Calculated properties

r2SCAN gives ordered Hg0.5Zn0.5Te [#122] a calculated electronic band gap of 0.54 eV. r2SCAN gives Gd3Si3B [#44] a calculated electronic band gap of 0.00 eV. HSE06 gives Se8S [#5] a calculated electronic band gap of 1.70 eV. r²SCAN+rVV10 predicts that BeCN2 [#38] has a calculated electronic band gap of 2.66 eV. r²SCAN+rVV10 gives As2Se3 [#62] a calculated electronic band gap of 0.90 eV. Experiment gives As2Se3 (amorphous) an optical gap of 1.76 eV (Tauc plot). HSE06 gives IrPtP4 [#61] a calculated electronic band gap of 1.28 eV. r2SCAN gives SmAl2C2 [Pnma] (remark: 4f levels left out) a calculated electronic band gap of 0.00 eV. HSE06 gives LuCoTe [#216] a calculated electronic band gap of 1.21 eV. r²SCANh gives LaDyTi2O5S2 [#107] (remark: 4f levels left out) a calculated electronic band gap of 1.75 eV. r2SCAN predicts that SrPd3Ag2 [#191] has a calculated electronic band gap of 0.00 eV. HSE06 predicts that BiCu2O2(PO4) [#62] has a calculated electronic band gap of 3.60 eV. r²SCAN+U predicts that Mo2O3(PO4)2 [Pc] has a calculated electronic band gap of 2.69 eV. HSE06 predicts that ordered Ga0.75Al1.25O3 [#8] has a calculated electronic band gap of 5.40 eV. DD-r²SCANH gives Mg2BeS3 [#44] a calculated electronic band gap of 5.27 eV. r²SCAN+rVV10 gives ordered Sn0.5Si0.5As [#156] (remark: without spin-orbit coupling) a calculated electronic band gap of 0.06 eV. r²SCAN+rVV10 predicts that Mg3H4O [#166] has a calculated electronic band gap of 4.99 eV. HSE06 predicts that Cs6CdTl6Pb6 [R-3] has a calculated electronic band gap of 0.76 eV. HSE06 gives ordered Sn0.5Ge0.5S [#11] a calculated electronic band gap of 1.47 eV. r2SCAN predicts that ordered Hg0.5Zn0.5SiAs2 [#121] has a calculated electronic band gap of 0.00 eV. DD-r²SCANH with spin-orbit coupling gives kappa-Ga2O3 a calculated electronic band gap of 5.54 eV. In the lab, it shows a band gap of 4.9 eV (κ). DD-r²SCANH gives Be6Al4Si8C11N4 [#156] a calculated electronic band gap of 2.09 eV. HSE06 predicts that RhIrS3 [#29] has a calculated electronic band gap of 1.16 eV. HSE06 gives Li2CaTiO4 [I-42m] a calculated electronic band gap of 6.40 eV. r²SCAN+D4 predicts that NbOI2 [#5] has a calculated electronic band gap of 1.11 eV. As measured, NbOI2 (C2) has an optical gap of 1.74 eV (nanostructure, 100 nm, optical absorption).